Computed values

crystal & symmetry & case & functional & remark & result & lab value \\
\hline
GaIn$_3$SSe$_3$ & #156 & Sb at the S position (Sb$_{S}$), -3% biaxial strain in the (0001) plane (indexed on the ordered cell), 1 in 4 & r²SCAN+D3(BJ)-ATM & - & calculated max. energy gap near E$_F$ 1.117 eV; calculated energy gap between occupied and unoccupied states 0.000 eV & - \\
(110) Hf$_2$NiRu surface & #123 & film 4.5 angstroms in thickness & DFT (PBE) & - & work function Φ 3.9 eV & - \\
Ge$_2$Sn & #164 & neutral Ge-site vacancy (V$_{Ge}$) (next to 4 Ge), Sn-rich case, periodic cell with 24 atoms & DFT (PBEsol) & doubtful: it includes the strain energy of another functional's geometry & defect formation energy 2.3 eV & - \\
KMgP & #129 & Ba at the K position (Ba$_{K}$), substituted fraction x = 1/8 & DFT (PBEsol) & doubtful & total spin magnetic moment of the cell 0.246 μB; largest local magnetic moment (spin contribution) 0.012 μB & - \\
BrNSn$_2$ & #31 & - & PBE+D3(BJ) & - & enthalpy of formation -0.3 eV/atom & - \\
Zr2N2ClBr & R3m & sheet, 2 layers & DFT-LDA & doubtful & conduction band minimum below the vacuum level 4.6 eV & - \\
PtSeTe & #156 & - & PBE+D3(BJ) & - & DOS within ~0.4 eV of E$_F$ 0.325 states/eV per atom; mixing energy relative to PtSe$_2$ and PtTe$_2$ in the P$\bar{3}$m1 structure 4.968 meV per atom & - \\
I-Cu$_2$S$_4$W & #121 & sheet, number of layers: 4 & r²SCAN+D3(BJ) & - & IP 5.9 eV & - \\
(10$\bar{1}$0) alpha-Hf surface & - & film 10.9 angstroms in thickness & DFT (PBEsol) & - & DOS within ~0.2 eV of E$_F$ 1.282 states/eV per atom & - \\
Hf$_3$Ni$_2$Si$_3$ & #63 & - & DFT-LDA & - & DOS within ~0.4 eV of E$_F$ 0.484 states/eV per atom & - \\
(010) AlIn$_2$N$_4$Sc surface & #8 & film 8.5 angstroms in thickness & DFT (PBE) & - & conduction band minimum below the vacuum level 3.6 eV & - \\
ordered W$_{0.5}$Mo$_{0.5}$Al$_5$ & #149 & neutral Al-site vacancy (V$_{Al}$) (site 4 of 5), 36-atom supercell & DFT (PBEsol) & - & DOS within ~0.4 eV of E$_F$ 0.287 states/eV per atom & - \\
Mo$_6$W & #12 & - & r2SCAN meta-GGA & - & calculated bandgap energy 0.0 eV & - \\
C14 Mg$_2$Sr & #194 & - & MACE-MPA-0 (machine-learned potential) & - & volume 31 Å3/atom & volume 31.40 Å³/atom (diffraction) \\
(11$\bar{2}$0) FeSb surface & #194 & film 8.0 angstroms in thickness & DFT (PBE) & - & work function Φ 4.5 eV & - \\
Al$_2$N$_6$Sc$_3$Y & #156 & neutral Sc-site vacancy (V$_{Sc}$) (site 2 of 3), 48-atom cell, chemical potentials of the pure elements & r2SCAN meta-GGA & - & defect formation energy 10.0 eV & - \\
AlGaInO$_6$Sc & #8 & - & MACE-MPA-0 (machine-learned potential) & - & B$_0$ 141 GPa & - \\
InGa5Sc2N8 & P-42m & neutral N interstitial, 32-atom cell & HSE06 hybrid DFT & - & calculated max. energy gap near E$_F$ 2.063 eV; calculated energy gap between occupied and unoccupied states 2.063 eV; total spin magnetic moment of the cell 1 μB; largest local magnetic moment (spin contribution) 0.213 μB & - \\
ScGaN2 & P3m1 & (11-20) surface, 8.4 Å film & PET-MAD-S 1.6 (machine-learned potential) & - & specific surface energy 1.5 J m⁻² & - \\
(100) AlAsGa$_2$Sb$_2$ surface & #44 & film 8.6 angstroms in thickness & HSE06@PBE & - & calculated bandgap energy 1.0 eV & - \\
ordered Ga$_{0.5}$Al$_{0.5}$Bi & #156 & - & RPBE & doubtful: it includes the strain energy of another functional's geometry & enthalpy of formation 0.1 eV/atom & - \\
InGa3N4 & Cm & (010) surface, 8.2 Å film & optB86b-vdW & - & IP 5.8 eV & - \\
ordered Sn$_{0.25}$Si$_{0.75}$ & #51 & neutral Sn-site vacancy (V$_{Sn}$), 32-atom supercell & DFT (PBE) & doubtful & DOS within ~0.4 eV of E$_F$ 0.153 states/eV per atom & - \\
ZrSi2 & Fddd & - & DFT (PBE) & - & a 5.112 Å; length of lattice vector b 8.693 Å; c 8.990 Å & - \\